{"compound": "cubic MgAg2", "space_group": "Fd-3m", "method": "LDA", "calculated density [g/cm3]": 7.325, "mean NN distance [Å]": 2.834, "cell parameter a [Å]": 7.579, "mean interatomic distance between silver and its 6 nearest neighbouring atoms [Å]": 2.679}
{"compound": "trigonal ordered Hf0.75Zr0.25AlN2", "space_group": "P-3m1", "method": "GGA-PBE", "calculated density [g/cm3]": 8.404, "mean NN distance [Å]": 2.136, "cell parameter a [Å]": 6.004, "unit-cell edge length c [Å]": 5.360, "mean interatomic distance between zirconium and its 6 nearest neighbouring atoms [Å]": 2.318, "mean interatomic distance between hafnium and its 6 nearest neighbouring atoms [Å]": 2.287}
{"compound": "HfZrNb3CN4", "space_group": "Imm2", "method": "GGA-PBE", "calculated density [g/cm3]": 8.995, "mean NN distance [Å]": 2.223, "cell parameter a [Å]": 3.180, "b lattice parameter [Å]": 4.463, "unit-cell edge length c [Å]": 16.04, "mean interatomic distance between zirconium and its 6 nearest neighbouring atoms [Å]": 2.257}
{"compound": "monoclinic Ge2BiSbTe2Se3", "space_group": "Cm", "method": "GGA-PBE", "calculated density [g/cm3]": 5.926, "mean NN distance [Å]": 2.687, "cell parameter a [Å]": 13.49, "b lattice parameter [Å]": 5.946, "unit-cell edge length c [Å]": 9.454, "conventional unit-cell parameter β [deg]": 134.3}
{"compound": "orthorhombic Sn3Sb2As", "space_group": "Immm", "method": "GGA-PBE", "calculated density [g/cm3]": 6.684, "mean NN distance [Å]": 2.976, "cell parameter a [Å]": 4.277, "b lattice parameter [Å]": 6.078, "unit-cell edge length c [Å]": 12.89, "mean interatomic distance between arsenic and its 6 nearest neighbouring atoms [Å]": 2.951}
{"compound": "trigonal Nb6CN2", "space_group": "P312", "method": "GGA-PBEsol", "calculated density [g/cm3]": 8.302, "mean NN distance [Å]": 2.149, "cell parameter a [Å]": 5.294, "unit-cell edge length c [Å]": 4.923, "mean interatomic distance between nitrogen and its 6 nearest neighbouring atoms [Å]": 2.150, "mean interatomic distance between carbon and its 6 nearest neighbouring atoms [Å]": 2.160}
{"compound": "orthorhombic Na2MgCl4", "space_group": "Pbam", "method": "GGA-PBEsol", "calculated density [g/cm3]": 2.300, "mean NN distance [Å]": 2.572, "cell parameter a [Å]": 6.872, "b lattice parameter [Å]": 11.77, "unit-cell edge length c [Å]": 3.786, "mean interatomic distance between magnesium and its 6 nearest neighbouring atoms [Å]": 2.517}
{"compound": "rhombohedral MgZnSc3AlO8", "space_group": "R3m", "method": "GGA-PBEsol", "calculated density [g/cm3]": 3.997, "mean NN distance [Å]": 1.985, "cell parameter a [Å]": 6.108, "unit-cell edge length c [Å]": 14.64, "mean interatomic distance between aluminum and its 6 nearest neighbouring atoms [Å]": 1.969, "mean interatomic distance between scandium and its 6 nearest neighbouring atoms [Å]": 2.091}
{"compound": "monoclinic RuPt", "space_group": "C2/m", "method": "GGA-PBEsol", "calculated density [g/cm3]": 17.34, "mean NN distance [Å]": 2.667, "cell parameter a [Å]": 10.00, "b lattice parameter [Å]": 2.716, "unit-cell edge length c [Å]": 4.713, "conventional unit-cell parameter β [deg]": 117.6}
{"compound": "rhombohedral MgSnO3", "space_group": "R32", "method": "GGA-PBE", "calculated density [g/cm3]": 5.437, "mean NN distance [Å]": 2.065, "cell parameter a [Å]": 5.306, "unit-cell edge length c [Å]": 14.36, "mean interatomic distance between tin and its 6 nearest neighbouring atoms [Å]": 2.112}
{"compound": "orthorhombic ordered Sc0.25Al0.5In0.25N", "space_group": "Pmmm", "method": "LDA", "calculated density [g/cm3]": 5.562, "mean NN distance [Å]": 2.135, "cell parameter a [Å]": 3.063, "b lattice parameter [Å]": 4.325, "unit-cell edge length c [Å]": 6.078, "mean interatomic distance between scandium and its 6 nearest neighbouring atoms [Å]": 2.134}
{"compound": "Ta2Nb5WC2N6", "space_group": "I4mm", "method": "LDA", "calculated density [g/cm3]": 11.14, "mean NN distance [Å]": 2.172, "cell parameter a [Å]": 4.334, "unit-cell edge length c [Å]": 17.74, "mean interatomic distance between niobium and its 6 nearest neighbouring atoms [Å]": 2.193, "mean interatomic distance between tungsten and its 6 nearest neighbouring atoms [Å]": 2.187}
{"compound": "cubic ordered HgSe0.75S0.25", "space_group": "P-43m", "method": "GGA-PBEsol", "calculated density [g/cm3]": 7.910, "mean NN distance [Å]": 2.600, "cell parameter a [Å]": 6.081, "mean interatomic distance between sulfur and its 4 nearest neighbouring atoms [Å]": 2.567, "mean interatomic distance between selenium and its 4 nearest neighbouring atoms [Å]": 2.656}
{"compound": "orthorhombic ordered Cs1.5Rb1.5AuGe4", "space_group": "Pmm2", "method": "GGA-PBEsol", "calculated density [g/cm3]": 5.012, "mean NN distance [Å]": 2.914, "cell parameter a [Å]": 6.966, "b lattice parameter [Å]": 12.71, "unit-cell edge length c [Å]": 6.099, "mean interatomic distance between rubidium and its 12 nearest neighbouring atoms [Å]": 3.816}
{"compound": "trigonal ordered Cs0.5K1.5PtC2", "space_group": "P3m1", "method": "GGA-PBE", "calculated density [g/cm3]": 4.362, "mean NN distance [Å]": 2.166, "cell parameter a [Å]": 5.372, "unit-cell edge length c [Å]": 10.49, "mean interatomic distance between cesium and its 15 nearest neighbouring atoms [Å]": 3.668, "mean interatomic distance between potassium and its 15 nearest neighbouring atoms [Å]": 3.657}
{"compound": "rhombohedral ordered Al0.5Ga0.5N", "space_group": "R-3m", "method": "GGA-PBE", "calculated density [g/cm3]": 5.704, "mean NN distance [Å]": 2.071, "mean interatomic distance between aluminum and its 6 nearest neighbouring atoms [Å]": 2.055}
{"compound": "Cd4SnSiO8", "space_group": "F-43m", "method": "GGA-PBEsol", "calculated density [g/cm3]": 6.741, "mean NN distance [Å]": 1.942, "cell parameter a [Å]": 8.937, "mean interatomic distance between cadmium and its 6 nearest neighbouring atoms [Å]": 2.306}
{"compound": "monoclinic Cs4Sn3PbI12", "space_group": "Pm", "method": "GGA-PBE", "calculated density [g/cm3]": 4.566, "mean NN distance [Å]": 3.326, "cell parameter a [Å]": 10.88, "b lattice parameter [Å]": 4.836, "unit-cell edge length c [Å]": 18.09, "conventional unit-cell parameter β [deg]": 90.13}
{"compound": "hexagonal YNiAl", "space_group": "P-62m", "method": "GGA-PBE", "calculated density [g/cm3]": 5.289, "mean NN distance [Å]": 2.694, "cell parameter a [Å]": 6.974, "unit-cell edge length c [Å]": 3.904, "mean interatomic distance between nickel and its 9 nearest neighbouring atoms [Å]": 2.769, "observed": "a = 7.036, c = 3.839 Å (polycrystal, powder X-ray diffraction)"}
{"compound": "Pt6Si2Ge", "space_group": "P-6", "method": "r²SCAN", "calculated density [g/cm3]": 16.13, "mean NN distance [Å]": 2.458, "cell parameter a [Å]": 6.536, "unit-cell edge length c [Å]": 3.616, "mean interatomic distance between silicon and its 3 nearest neighbouring atoms [Å]": 2.463, "mean interatomic distance between germanium and its 3 nearest neighbouring atoms [Å]": 2.415}
{"compound": "trigonal ordered Al0.5In1.5NAs", "space_group": "P3m1", "method": "GGA-PBE", "calculated density [g/cm3]": 5.531, "mean NN distance [Å]": 2.290, "cell parameter a [Å]": 3.795, "unit-cell edge length c [Å]": 13.22, "average distance from Al to the nearest atom [Å]": 2.227, "average distance from In to the nearest atom [Å]": 2.219}
{"compound": "Sc2SbAsSe4Te2", "space_group": "Pm", "method": "r2SCAN+D3(BJ)", "calculated density [g/cm3]": 5.464, "mean NN distance [Å]": 2.723, "mean interatomic distance between antimony and its 6 nearest neighbouring atoms [Å]": 2.888, "mean interatomic distance between arsenic and its 6 nearest neighbouring atoms [Å]": 2.818}
{"compound": "monoclinic ordered Sc0.6Ga0.4N", "space_group": "C2/m", "method": "GGA-PBE", "calculated density [g/cm3]": 5.246, "mean NN distance [Å]": 2.174, "cell parameter a [Å]": 10.41, "b lattice parameter [Å]": 3.142, "unit-cell edge length c [Å]": 7.629, "conventional unit-cell parameter β [deg]": 119.1}
{"compound": "hexagonal ordered Sr3Al0.5In0.5N3", "space_group": "P-6", "method": "GGA-PBEsol", "calculated density [g/cm3]": 4.579, "mean NN distance [Å]": 2.229, "cell parameter a [Å]": 7.663, "unit-cell edge length c [Å]": 5.359, "mean interatomic distance between aluminum and its 3 nearest neighbouring atoms [Å]": 1.861, "mean interatomic distance between indium and its 3 nearest neighbouring atoms [Å]": 2.101}
{"compound": "trigonal BeGa2Ti3", "space_group": "P-3m1", "method": "r²SCAN", "calculated density [g/cm3]": 5.498, "mean NN distance [Å]": 2.638, "cell parameter a [Å]": 4.359, "unit-cell edge length c [Å]": 5.359, "mean interatomic distance between beryllium and its 8 nearest neighbouring atoms [Å]": 2.669, "mean interatomic distance between gallium and its 8 nearest neighbouring atoms [Å]": 2.675}
{"compound": "Ga6Te2SSe3", "space_group": "P321", "method": "PBE+D3(BJ)", "calculated density [g/cm3]": 5.030, "mean NN distance [Å]": 2.466, "cell parameter a [Å]": 6.663, "unit-cell edge length c [Å]": 16.18, "mean interatomic distance between tellurium and its 3 nearest neighbouring atoms [Å]": 2.652, "mean interatomic distance between sulfur and its 3 nearest neighbouring atoms [Å]": 2.358}
{"compound": "orthorhombic SnSi2C3", "space_group": "Cmc21", "method": "GGA-PBEsol", "calculated density [g/cm3]": 4.903, "mean NN distance [Å]": 1.933, "cell parameter a [Å]": 9.690, "b lattice parameter [Å]": 5.585, "unit-cell edge length c [Å]": 5.279, "mean interatomic distance between silicon and its 4 nearest neighbouring atoms [Å]": 1.894}
{"compound": "monoclinic Cd2Zn4S3Se3", "space_group": "Cm", "method": "r²SCAN", "calculated density [g/cm3]": 4.936, "mean NN distance [Å]": 2.406, "cell parameter a [Å]": 13.35, "b lattice parameter [Å]": 4.007, "unit-cell edge length c [Å]": 11.42, "conventional unit-cell parameter β [deg]": 115.5}
{"compound": "monoclinic ScTaPb2Ge2", "space_group": "C2", "method": "GGA-PBE", "calculated density [g/cm3]": 10.28, "mean NN distance [Å]": 2.857, "cell parameter a [Å]": 5.657, "b lattice parameter [Å]": 9.403, "unit-cell edge length c [Å]": 5.508, "conventional unit-cell parameter β [deg]": 119.9}
{"compound": "cubic CsPbCl3", "method": "r²SCAN", "calculated density [g/cm3]": 4.059, "mean NN distance [Å]": 3.072, "cell parameter a [Å]": 5.674, "mean interatomic distance between chlorine and its 2 nearest neighbouring atoms [Å]": 2.837, "observed": "density = 4.168 g/cm³ (cubic perovskite, 323 K, X-ray density), a = 5.605 Å (diffraction)"}
{"compound": "In4AlGa3S3Se5", "space_group": "Pm", "method": "PBE+D3(BJ)", "calculated density [g/cm3]": 4.765, "mean NN distance [Å]": 2.475, "cell parameter a [Å]": 6.636, "b lattice parameter [Å]": 3.826, "unit-cell edge length c [Å]": 16.28, "conventional unit-cell parameter β [deg]": 90.22}
{"compound": "monoclinic ordered Sn0.6Si0.2Ge0.2", "space_group": "Pm", "method": "r²SCAN", "calculated density [g/cm3]": 5.151, "mean NN distance [Å]": 2.597, "cell parameter a [Å]": 7.547, "b lattice parameter [Å]": 4.384, "unit-cell edge length c [Å]": 17.98, "conventional unit-cell parameter β [deg]": 97.87}